magnesium zinc sulfide MgZn5S6 (C222, no. 21), -2% uniaxial strain along [001]
functional: evGW0@PBEsol
calculated smallest valence-to-conduction band gap at the same k-point: 3.697 eV
median energy of optical transitions: 7.840 eV

SrPO3 (I4/mmm)
functional: HSE06
calculated energy band gap: 2.1 eV

beta-TeO2 (Pbca, no. 61), -0.8% uniaxial strain along [001]
functional: HSE06+D3
cell volume per atom: 16 Å³/atom
measured: unstrained TeO2 (Pbca): volume = 15.36 Å³/atom (diffraction)

Ag7Cu (Fm-3m)
functional: BEEF-vdW
E_f: 0.0 eV/atom